Calculated properties

formula, space group, system, theory, remark, highest zone-center phonon [cm-1], experiment
AlCuZn2, I-4m2, -, PET-OMat-S (machine-learned potential), without LO-TO splitting, 252, -
ordered In0.2Ga0.8P0.4As0.6, R3m, at a pressure of 3 GPa, PET-OMAD-S (machine-learned potential), without LO-TO splitting, 379, -
ordered Sr1.5Ca0.5NF, R-3m, -, r²SCAN, without LO-TO splitting, 482, -
ordered ZnS0.2Se0.6Te0.2, R3m, -, Stillinger-Weber (force field), without LO-TO splitting, 425, -
Au4GaIn2La2Zn, C222, -, GGA-PBEsol, without LO-TO splitting, 183, -
wurtzite MgTe, P63mc, -3% uniaxial strain along [11-20], GGA-PBEsol, without LO-TO splitting, 266, -
ordered Hg0.25Mg0.75S0.25Te0.75, Amm2, -, GGA-PBEsol, without LO-TO splitting, 318, -
ordered Ba0.5Sr0.5Te, R-3m, -, optB86b-vdW, without LO-TO splitting, 134, -
IrO5W, Amm2, -, r²SCAN, without LO-TO splitting, 946, -
B2S3, Cmc21, -0.5% uniaxial strain along [100], GGA-PBEsol, without LO-TO splitting, 720, -
AlNbO6Pb2, P4/mmm, -, MACE-MPA-0 (machine-learned potential), without LO-TO splitting, 655, -
Cu3Hg2Pd, P-3m1, -, HSE, without LO-TO splitting, 171, -
CoGeMg, P4/nmm, -, PET-OMAD-S (machine-learned potential), without LO-TO splitting, 294, -
Mg2V2O7, P-1, -, r²SCAN, without LO-TO splitting, 1040, -
GaRh, Pm-3m, constrained to the CoGa lattice, HISS, without LO-TO splitting, 294, -
Cs2MoF5, P4/mmm, +0.75% biaxial strain in the (001) plane, PET-OMat-S (machine-learned potential), not the ground state; without LO-TO splitting, 503, -
ilmenite-type MnNiO3, R-3, "-3% biaxial strain in the (0001) plane, other dimensions held", HSE, without LO-TO splitting, 756, -
O3SnSr, C2/m, constrained to the CaSnO3 lattice, GGA-PBEsol, without LO-TO splitting, 724, -
KO, P63/mmc, -, r²SCAN, without LO-TO splitting, 795, "KO (Cmce): highest zone-centre phonon = 762 cm⁻¹ (powder, Raman)"
Br5Cs2ITh, I4mm, -0.8% uniaxial deformation along [100], HSE, without LO-TO splitting, 187, -
ZnTiO3, Cmc21, +3% uniaxial strain along [010], GGA-PBEsol, without LO-TO splitting, 752, -
CdAlGaSe3Te, P1, -, r²SCAN, without LO-TO splitting, 356, -
VPdGe, P-62m, -, MACE-MPA-0 (machine-learned potential), not the ground state; doubtful: it relaxed to a cell whose proportions differ from the given one's by over 8%; without LO-TO splitting, 236, -
HgTe, P42/mnm, "+1.5% (001) biaxial strain, out-of-plane dimension fixed", optPBE-vdW, without LO-TO splitting, 119, "HgTe (zinc blende, F-43m): highest zone-centre phonon = 116 cm⁻¹ (film, 1.5 K, resonant Raman scattering)"
Ba3Cu2O5Sc2Te2, I4/mmm, -, r²SCAN, without LO-TO splitting, 728, -
AgCdSeF, P4/nmm, -, GGA-PBEsol, without LO-TO splitting, 298, -
Al2S3, R-3c, at a pressure of 4 GPa, r²SCAN, without LO-TO splitting, 439, -
Ag2Cu3Zn, P4/mmm, -, GGA-PBEsol, without LO-TO splitting, 220, -
Ni3V2, I4/mmm, constrained to the V2Pd3 lattice, r²SCAN, without LO-TO splitting, 187, -
CdRu2Al3, P4/mmm, -, r²SCAN, without LO-TO splitting, 418, -
Mg3BeSe2Te2, R3m, -, r²SCAN, without LO-TO splitting, 462, -
MgHfPtZn, F-43m, -, HSE12s, without LO-TO splitting, 270, -